DFT results

1. ordered SnS1.5Se0.5 (space group Pm), nanosheet, 2-layer: r²SCAN+rVV10 electron effective mass 0.36 m0
2. SnGeSiN4 (space group Pm), neutral Si-on-Ge antisite (site 2 of 2), 28-atom cell, from the pure elements: PBE ΔEf -2.33 eV
3. ScAu3 (0001) (space group P63/mmc), film thickness 12.0 Å: r2SCAN vacuum work function 4.37 eV
4. Na2S (space group Fm-3m), (110) surface, 20.3 Å film: HSE06@PBE calculated energy gap 3.37 eV
5. MgCd2S2Se (space group Cm), neutral Mg interstitial, under -2.4% of biaxial strain in the (11-20) plane (on the ordered crystal's own axes), 24-atom cell, from the pure elements: PBE+D3 (remark: doubtful: it includes the strain energy of another functional's geometry) ΔEf 1.38 eV
6. cubic gallium arsenide, Cd dopant on a Ga site, on 1 of 16 sublattice sites: LDA (remark: doubtful: it includes the strain energy of another functional's geometry) ΔE_sub 1.02 eV
7. In4NPAs2 (space group Cm): PET-OMat-S (machine-learned potential) E_form -0.07 eV atom⁻¹
8. NaAgH2O2 (space group C2): PBE V/N 11.6 Å³/atom
9. zinc-blende ZnSe (110) (space group F-43m), film thickness 8.0 Å: revPBE+D3(BJ) calculated energy gap 2.06 eV [experiment: bulk ZnSe (F-43m): band gap 2.67 eV (300 K, direct)]
10. ordered GeS0.25Se0.5Te0.25 (space group Pm), Sb dopant on a Se site (site 1 of 2), on 1 of 8 sublattice sites: LDA (remark: doubtful: it includes the strain energy of another functional's geometry) ΔE_sub 1.37 eV
11. NbWS4 (space group Cm), sheet, 1 layer: PBE+D3(BJ) cleavage energy Ecl 0.60 J/m²
12. SrPd2As2 (space group I4/mmm): PBEsol D(E) averaged from about 0.2 eV below to about 0.2 eV above EF 0.380 states/eV per atom
13. lead fluoride (111) (space group Fm-3m), film thickness 6.9 Å: PBE VBM depth below vacuum 6.58 eV
14. SnSiO4 (space group Pc), neutral Sn vacancy, 24-atom cell, from the pure elements: PBE+D3 ΔEf 8.63 eV
15. ordered Mg0.5Zn0.5O (space group P3m1), neutral Li interstitial defect, referenced to the elemental phases, 36 atoms per supercell, biaxial ε∥ = +1.5% in (0001): PBE (remark: doubtful: it includes the strain energy of another functional's geometry) ΔEf 1.03 eV
16. Te2As2S (space group C2/m): PBE E_form 0.00 eV atom⁻¹
17. BaBiS2F, nanosheet: r2SCAN conduction band minimum below the vacuum level 4.29 eV
18. In2AlSb2As (space group P3m1), (11-20) surface, 6.6 Å film: PBEsol VBM depth below vacuum 4.87 eV
19. CaPd2As2, (100)-cut slab, about 9 Å thick, orientation given in the ordered crystal's axes, with phosphorus in place of the outermost arsenic: r2SCAN (remark: doubtful) D(E) averaged from about 0.2 eV below to about 0.2 eV above EF 0.479 states/eV per atom
20. ScCoTe (space group P-43m), neutral Co-on-Sc antisite (4-fold site), 24-atom cell: PBEsol spin polarisation near the Fermi level -11.80 %, total magnetic moment per cell 1.768 μ_B, largest on-site spin moment 1.553 μ_B
21. ordered Ge0.75Si0.25 (10-11) (space group R-3m), 6.8 Å thick hydrogen-passivated film: PBEsol distance between the slab's top and bottom atomic planes, not counting H 6.157 Å, d_min (non-H atoms only) 2.346 Å
22. Co4HfZrGe4 (space group Cmmm): PBE D(E) averaged from about 0.4 eV below to about 0.4 eV above EF 0.726 states/eV per atom
23. In9AlGa2Se12 (space group P31m): MACE-MPA-0+D3(BJ) (machine-learned potential) compression modulus 31 GPa
24. iron indium sulfide (space group I41/amd), O dopant on a S site, on 1 of 16 sublattice sites: PBEsol D(E) averaged from about 0.4 eV below to about 0.4 eV above EF 0.383 states/eV per atom, spin polarisation near the Fermi level -90.76 %, total magnetic moment per cell 16 μ_B, largest on-site spin moment 3.077 μ_B
25. titanium carbide (10-10) (space group P63/mmc), film thickness 9.3 Å: PBEsol specific surface energy 1.99 J/m² [experiment: TiC (Fm-3m): mean surface energy 1.19 J/m² (polycrystal)]
26. Ga7Te10 (space group R32): SevenNet-l3i5 (machine-learned potential) E_form -0.34 eV atom⁻¹ [experiment: formation enthalpy -958 kJ/mol, or -0.584 eV per atom (relying on a tabulated enthalpy of Ga₂Te₃, at 298 K, by the electromotive force method)]
27. TiSn3S4Te2Se2 (space group C2/m): PET-OMAD-S (machine-learned potential) E_form -0.51 eV atom⁻¹
28. ordered K0.25Na0.75InTe2 (space group P422): PBEsol E_form -0.58 eV atom⁻¹
29. YLuO3 (space group P3m1): PBE directionally averaged hole effective mass (harmonic mean) 0.893 m0
30. VNbC2 (11-20) (space group P-6m2), film thickness 8.8 Å: r2SCAN specific surface energy 2.51 J/m²
31. ordered K0.5Rb0.5CuCl1.5Br1.5 (space group Cm): PBE (remark: doubtful: it includes the strain energy of another functional's geometry) mixing enthalpy with respect to Cm Rb2Cu2Cl3Br3 and Cm K2Cu2Cl3Br3 -3.418 meV per atom
32. MoSeTe (space group P-6m2), neutral antisite Se on the Mo sublattice (next to 6 Se), vs. pure elements, 24 atoms/cell: PET-OMat-S (machine-learned potential) (remark: doubtful: it includes the strain energy of another functional's geometry) ΔEf 4.15 eV